When Mn5Si3-type Zr5Si3 is calculated with r2SCAN meta-GGA, the volume is 19.3 Å³/atom. As measured, it has a volume of 18.71 Å³/atom (diffraction).
We ran r2SCAN+rVV10 on NaLi3CdGe2TeSe6 [Cc, #9] and found that its calculated bandgap energy is 2.18 eV.